Task: estimate the r2SCAN result for FrGd2F7 [Cmmm].
Answer: average QTAIM atomic volume of Fr 40.1 Å³, average QTAIM atomic volume of Gd 14.2 Å³ and average QTAIM atomic volume of F 16.7 Å³

In experiments on Sr2VO4 (I4/mmm), the volume is 13.22 Å³/atom (diffraction).
Task: estimate the r²SCAN+U result for orthorhombic Sr2VO4.
Answer: mean atomic volume 14.7 Å^3/atom

Q: What does r2SCAN give for CaPd7Te2 [I4/mmm]?
A: The ε2^inter(3 eV) is 9.6 and the ε2^inter(5 eV) is 5.8.

Task: estimate the r²SCAN+rVV10 shifted to the HSE06 gap result for C6H10CdN4O8S2 [P21/c].
Answer: real part of the refractive index for E ∥ c at 589 nm 1.58, n(589 nm) for E ⊥ bc 1.73 and refractive index n along [010] at λ = 589 nm 1.75

Q: What does r²SCAN+rVV10 shifted to the HSE06 gap give for HfI2Cl2 [P2/c]?
A: The refractive index n for 589 nm light polarised at 34° to the c axis is 2.02, the refractive index n along [010] at λ = 589 nm is 2.28 and the refractive index at 589 nm in a direction 43° from the a axis is 2.37.

Q: What does r²SCAN+rVV10 give for NbNiTeSe [Pmna]?
A: The mean atomic volume is 21.0 Å^3/atom.

Q: What does r2SCAN give for CaScMg [P4/nmm]?
A: The average QTAIM charge of Ca is 0.93 e and the average QTAIM charge of Mg is -1.38 e.

Task: estimate the r2SCAN result for Sc5In2 [R-3m].
Answer: DOS at the Fermi level 0.82 per eV per atom